Crystal & Space group & System & Theory & Remark & Result & observed \\
\hline
intermetallic Ca2PdSn3 & Cm, #8 & - & MACE-MPA-0 (machine-learned potential) & - & bulk modulus 48 GPa & - \\
SbF3 & Cmcm, #63 & - & DFT (LDA) & doubtful: it relaxed to a cell whose proportions differ from the given one's by over 8% & theoretical band gap 4.10 eV & SbF3 (Ama2): optical gap = 4.3 eV (UV-vis-NIR absorption edge) \\
zincblende MgSe & - & biaxially strained by -1.2% in the (111) plane & DFT (LDA) & - & theoretical smallest direct gap 2.412 eV & unstrained MgSe (zinc blende, F-43m): band gap = 4.05 eV (300 K) \\
intermetallic BaMg2Zn2 & Cmmm, #65 & - & r2SCAN+SOC & - & formation energy -0.06 eV per atom & - \\
rock-salt SrSe & Fm-3m & -2.4% biaxial strain in the (001) plane & r2SCAN+D3(BJ) & - & energy relative to the unstrained cell 16.23 meV/atom; mean in-plane stress, positive in tension -3.475 GPa & - \\
Zn4Se3Te & Cm & - & DFT (r2SCAN) & - & density 5.375 g/cm³; mean distance to the nearest neighbour 2.479 Å; lattice constant a 15.16 Å; lattice constant b 4.086 Å; lattice constant c 7.059 Å; β of the conventional cell 117.7 ° & - \\
intermetallic TiNbVW & F-43m, #216 & biaxially strained by +1.5% in the (001) plane & DFT (r2SCAN) & - & lowest optical phonon at the zone centre (negative if imaginary) 154.7 cm⁻¹ & - \\
MgSnO3 & C2/m & - & DFT (r2SCAN) & - & lowest optical phonon at the zone centre (negative if imaginary) 89.83 cm⁻¹; mean electronic relative permittivity 3.513; long-wavelength refractive index (mean over directions) 1.874 & - \\
MgZnSe2 & R3m & at 6 GPa & PET-OMat-S (machine-learned potential) & - & volume 22.9 Å³ per atom & - \\
ordered Si0.5Ge0.5 & P3m1, #156 & at p = 1.5 GPa & hybrid DFT (HSE06) & - & change in volume -1.679 % & - \\
cesium silver fluoride CsAgF6 & R-3m, #166 & at p = 1.5 GPa & DFT-PBEsol & without LO-TO splitting & highest zone-center phonon frequency 625 cm⁻¹ & - \\
coloradoite (HgTe) & - & under uniaxial strain of -0.5% in the [110] direction & DFT-PBEsol & - & energy relative to the unstrained cell 0.087 meV/atom; uniaxial stress, positive in tension -0.171 GPa & - \\
intermetallic CaZn2Ga3 & P6/mmm, #191 & - & DFT (r2SCAN) & - & resistivity times mean free path, ρλ (along c) 9.849 10⁻¹⁶ Ω m² & - \\
ordered In0.25Al0.75P0.5Sb0.5 & P3m1, #156 & - & DFT-PBEsol & - & shear modulus (Hill average) 31.57 GPa; Young's modulus (Hill average) 81.02 GPa; elastic constant C11 107.4 GPa; elastic constant C12 42.59 GPa; elastic constant C13 32.97 GPa & - \\
α-quartz SiO2 & P3_221, #154 & - & DFT (r2SCAN) & - & mean electronic relative permittivity 2.383; long-wavelength refractive index (mean over directions) 1.544; birefringence (extraordinary less ordinary index) 0.009 & electronic permittivity = 2.4 (α-quartz), refractive index = 1.5442 (α-quartz, at 589.2 nm), size of the birefringence = 0.009 (quartz (amethyst), single crystal) \\
BiZnS2I & C2/m, #12 & - & hybrid DFT (HSE06) & without LO-TO splitting & highest zone-center phonon frequency 321 cm⁻¹ & - \\